Simulation summary

YScZnIn (P4_2/mmc, #131) was studied in PET-MAD-S 1.6 (machine-learned potential), where its volume equals 22.6 Å^3/atom.
Within PET-OMat-S (machine-learned potential), V2Sn (I4/mmm, #139) is found to have a volume of 16.0 Å^3/atom.
Within WC, Ta7Ge (Pm-3, #200) is found to have a volume of 17.5 Å^3/atom.
YZrN2 (P4/mmm) was studied in HSE, where its volume equals 13.0 Å^3/atom.
Pd3Au3In2 (Pmmm, #47) (-1% [001] uniaxial strain) was studied in MACE-MPA-0 (machine-learned potential), where its volume equals 17.5 Å^3/atom.
Within GGA-PBEsol, ScLuO3 (R-3c, #167) is found to have a volume of 13.2 Å^3/atom.
Within r²SCAN, NbMo5 (Cmmm, #65) is found to have a volume of 16.0 Å^3/atom.
Within r²SCAN, rock-salt uranium monoarsenide is found to have a volume of 26.1 Å^3/atom. In the lab, it shows a volume of 23.96 Å³/atom (diffraction).
Within r2SCAN+D3(BJ)-ATM, C6H12N2O8 (P-1, #2) is found to have a volume of 8.7 Å^3/atom. As measured, it has a volume of 8.99 Å³/atom (120 K, diffraction).
Within PET-OMat-S (machine-learned potential), MnNi6Zn (P-6m2, #187) is found to have a volume of 11.3 Å^3/atom.
Within MACE-MPA-0 (machine-learned potential), In3Al2Sb3As2 (Cm, #8) (biaxially strained by -2% in the (001) plane) is found to have a volume of 29.9 Å^3/atom.
SrSnTi2O6 (R3) was studied in GGA-PBEsol, where its volume equals 13.9 Å^3/atom.